| Crystal | Symmetry | System | Method | Remark | Result | experimental value |
|---|---|---|---|---|---|---|
| Ti3SiC | Pm-3m, #221 | - | DFT-LDA | - | atomic volume 13.4 Å³ per atom | - |
| GdRhGa | P-62m, #189 | on the lattice of LaRhGa | r²SCAN | - | electronic density of states near the Fermi level (within about 0.2 eV) 0.663 states/eV per atom; spin polarization ratio near the Fermi energy 5.14 %; maximum site-projected spin moment 6.860 μ_B | - |
| Ta2VO6 | P42/mnm | +1% biaxial strain in the (001) plane | HSE | not the ground state | total magnetic moment per atom 0.33 μB/atom | - |
| B4NP2As | P3m1, #156 | at 5 GPa | SG4 | - | atomic volume 10.3 Å³ per atom | - |
| As | P4_2/mnm, #136 | - | CHGNet 0.3.0+D3(BJ) (machine-learned potential) | - | atomic volume 21.0 Å³ per atom | As (R-3m): volume 21.53 Å³/atom (diffraction) |
| MoRu8 | I4/mmm, #139 | - | HSE | - | E_f 0.13 eV per atom | - |
| Gd3Si7 | Cmmm | - | MACE-MPA-0 (machine-learned potential) | - | E_f -0.37 eV per atom | - |
| BaZrO3 | I4/mcm | - | GGA-PBEsol | doubtful: two programs disagree under PBEsol | G_VRH 78.61 GPa; isotropic Young's modulus in the Voigt–Reuss–Hill (VRH) scheme 202.1 GPa; elastic tensor component C44 54.19 GPa; Poisson's ratio from the Hill-averaged bulk and shear moduli 0.285; longitudinal wave velocity of the polycrystalline aggregate 6.447 km/s; polycrystalline shear wave velocity 3.534 km/s | BaZrO3 (Pm-3m): shear modulus 103 GPa, Young's modulus 240.5 GPa (polycrystal, 96% dense, 298 K), Poisson's ratio 0.237 (polycrystal, 96% dense, 298 K) |
| Zr4PbC2Se | P-6m2, #187 | - | vdW-DF3-opt2 | - | electronic density of states near the Fermi level (within about 0.2 eV) 0.366 states/eV per atom | - |
| Hg2SiSe4 | I-42m, #121 | - | HSE | - | elastic tensor component C33 45.51 GPa; elastic tensor component C44 22.60 GPa; Poisson's ratio from the Hill-averaged bulk and shear moduli 0.290; longitudinal wave velocity of the polycrystalline aggregate 2.844 km/s; polycrystalline shear wave velocity 1.547 km/s; Debye temperature from elastic constants 168.5 K | - |
| YAu2GaAl | P4/nmm, #129 | +1.6% biaxial strain in the (001) plane | GGA-PBEsol | - | electronic density of states near the Fermi level (within about 0.2 eV) 0.474 states/eV per atom; mean biaxial stress (tension positive) 1.378 GPa | - |
| NbMoSe4 | R3m | - | r2SCAN+D3(BJ) | - | electronic density of states near the Fermi level (within about 0.4 eV) 0.380 states/eV per atom | - |
| HgSnSTe | I-4m2, #119 | on the lattice of PbSnSTe | r²SCAN | - | reflectance (589 nm) 52.52 %; refractive index at 589 nm 3.725; k (589 nm) 3.010; refractive index at 193 nm 1.305; k (193 nm) 1.452 | - |
| Zn2In2S5 | R3m, #160 | -2.25% biaxial strain in the (11-20) plane, other dimensions held | HSE06+D3 | - | calculated E_g 1.31 eV | unstrained Zn2In2S5 (IIIa, R3m): band gap 2.62 eV (300 K, direct, E perpendicular to c, reflection) |
| Ge4SnSe2Te3 | R-3m, #166 | - | optPBE-vdW | - | calculated E_g 0.37 eV | - |
| SnPb5S6 | P2/m, #10 | - | M05-2X | - | calculated E_g^dir 2.280 eV | - |
| ZrTaAu8 | P4/m | - | HSE | doubtful: it includes the strain energy of another functional's geometry | E_f -0.19 eV per atom | - |
| LiSiNO | Pmmn, #59 | - | GGA-PBEsol | - | G_VRH 151.8 GPa; isotropic Young's modulus in the Voigt–Reuss–Hill (VRH) scheme 352.6 GPa; Poisson's ratio from the Hill-averaged bulk and shear moduli 0.162; longitudinal wave velocity of the polycrystalline aggregate 10.26 km/s; polycrystalline shear wave velocity 6.521 km/s | - |
| Pb5Cd2Se2Te5 | R3m, #160 | - | MACE-MPA-0 (machine-learned potential) | - | wavenumber of the lowest-lying optical phonon at the Brillouin zone centre (negative if imaginary) 16.46 cm⁻¹ | - |
| In4NAs2Sb | R3m, #160 | -2% uniaxial strain along [0001] | r²SCAN | - | lattice constant a 4.218 Å; unit cell dimension c 41.07 Å; crystallographic density D_x 5.864 g/cm3; avg. NN distance r_NN 2.480 Å; shortest center-to-vertex distance in the Sb coordination polyhedron 2.733 Å; first-shell Sb bond distance (max.) 2.803 Å | - |
| SrMg2Sb2O8 | R-3, #148 | +2.25% biaxial strain in the (0001) plane, other dimensions held | HSE | - | calculated E_g^dir 3.742 eV; harmonic average of the effective mass of holes over crystal directions 2.986 m_0; total energy per atom referenced to zero strain 8.586 meV per atom; mean biaxial stress (tension positive) 4.574 GPa | - |
| Ru5CoNi2 | I4/mmm | - | OFR2 | - | electronic density of states near the Fermi level (within about 0.2 eV) 1.114 states/eV per atom; spin polarization ratio near the Fermi energy 1.71 %; maximum site-projected spin moment 1.326 μ_B | - |
| InAl5P2As4 | Cm, #8 | - | GGA-PBEsol | - | E_f -0.42 eV per atom | - |
| Mn5Pb2Al | I4/mmm | - | PBEsol+DMFT | - | largest local d moment surviving at long times in the paramagnet 3.051 μ_B; maximum instantaneous local moment of a d shell 3.334 μ_B | - |